MS-PBEl gives Be substituting for O in 2H-BaNiO3 (P63/mmc) (1 in 18) a net spin moment of the cell of 2 μB and a largest spin moment on one atom of 0.483 μB.
r2SCAN+rVV10 gives a neutral vanadium-site vacancy (v_V) in KAg2VO4 (I-42m) (32-atom supercell, referenced to the pure elements) a defect formation energy of 13.97 eV.
mBEEF gives a Se dopant on an As site (SeAs) in InGa3P2As2 (Amm2) (1/8 substitution) (remark: doubtful: it includes the strain energy of another functional's geometry) a substitution energy of 0.65 eV.
DFT (PBEsol) gives B substituting for C (next to 4 Nb and 2 V) in Nb4VC5 (C2/m) (1 in 15) a substitution energy of 0.05 eV.
DFT (PBEsol) gives HfTi2C (Cmmm) a bulk modulus of 137 GPa.
DFT (LDA) predicts that a H dopant on an O site (HO) (site 3 of 4) in monocalcium aluminate (CaAl2O4) (P21/m) (doped with 12.5% hydrogen) has a net spin moment of the cell of 0.985 μB and a largest spin moment on one atom of 0.090 μB.
vdW-DF gives an I dopant on a Se site (ISe) (next to 1 Hg and 3 Mg) in MgHgSe2 (Pmn21) (1/16 substitution) a computed widest gap near the Fermi level of 0.656 eV and a computed gap between filled and empty levels of 0.000 eV.
r2SCAN+SOC predicts that a neutral As-site vacancy (VAs) (next to 1 As, 2 Au and 1 Ni) in NiAu3As8 (R-3) (24-atom supercell, referenced to the pure elements) (remark: doubtful: it includes the strain energy of another functional's geometry) has a defect formation energy of 1.37 eV.
HSE06+D3(BJ) predicts that NbSn3S8 (P2/m) has a density of states within about 0.4 eV of the Fermi level of 0.133 states/eV per atom.
revTPSS gives a neutral Au-on-Cs antisite in CsAgAu2Se2 (C2/m) (36-atom cell, from the pure elements) (remark: doubtful: it includes the strain energy of another functional's geometry) a defect formation energy of 4.26 eV.
hybrid DFT (HSE06) gives Nb2Ti3C5(100) surface (C2/m) (d_slab = 13.3 Å) a density of states within about 0.2 eV of the Fermi level of 0.215 states/eV per atom.
hybrid DFT (HSE06) predicts that a Te dopant on a Ti site (TeTi) in tetragonal strontium titanate (I4/mcm) (1/8 substitution) has a computed widest gap near the Fermi level of 1.328 eV and a computed gap between filled and empty levels of 1.052 eV. Experiment gives undoped SrTiO3 (perovskite, I4/mcm) a band gap of 3.26 eV (single crystal, 3 K, optical absorption).